Simulation summary

We ran PET-MAD-S 1.6 (machine-learned potential) on In2BN3 (Cmc21) and found that its shear modulus (Hill average) is 97.86 GPa, its Young's modulus (Hill average) is 253.0 GPa, its highest zone-centre vibration of the computed cell is 863.4 cm⁻¹, its energy of mixing from InN and BN in the P63mc structure is 235.8 meV/atom, its Poisson's ratio (Hill average) is 0.292 and its longitudinal speed of sound in a polycrystal is 6.950 km/s.
When a (010) slab of cobalt nickel silicide (CoNiSi2) (Pmn21) (5.2 Å thin film) is calculated with MACE-MPA-0 (machine-learned potential), the surface energy is 2.17 J/m2.
We ran HSE06@PBE on a neutral tin antisite on the germanium site in ordered Sn0.5Ge0.5S2 (P3m1) (24-atom simulation cell) and found that its calculated widest gap near the Fermi level is 1.514 eV and its calculated gap between filled and empty levels is 1.514 eV.
When an ultrathin sheet of Mo2W2Te3Se5 is calculated with PBE (remark: doubtful), the work function is 4.74 eV.
When a (11-20) slab of indium gallium aluminum arsenide (InGaAlAs3) (P3m1) (4.2 Å thin film) is calculated with HSE06, the electron affinity is 3.34 eV.
When mercury substituting for lithium in Nowotny–Juza ZnLiN (1/16 substitution) is calculated with PBE+D3(BJ) (remark: doubtful: it includes the strain energy of another functional's geometry), the substitution energy is 5.45 eV.
We ran PBE on Ag2GeS3 (Cmc21) and found that its volume is 23.0 Å³/atom. In the lab, Ag2GeS3 (Cmc21) shows a volume of 22.06 Å³/atom (diffraction).
When the (11-20) surface of GaAlNAs (R3m) (5.4 Å film) is calculated with r2SCAN, the calculated band gap is 0.61 eV.